1. Ba2ZrPbO6 [Fm-3m], +1% biaxial strain parallel to (111): DFT (PBE) calculated band gap 1.62 eV
2. Ga2TeSe [P63mc]: r2SCAN+rVV10 calculated band gap 0.89 eV; vs experimental value: GaTe0.5Se0.5 (alloy, monoclinic, C2/m): band gap 1.8 eV (nanostructure, photoluminescence)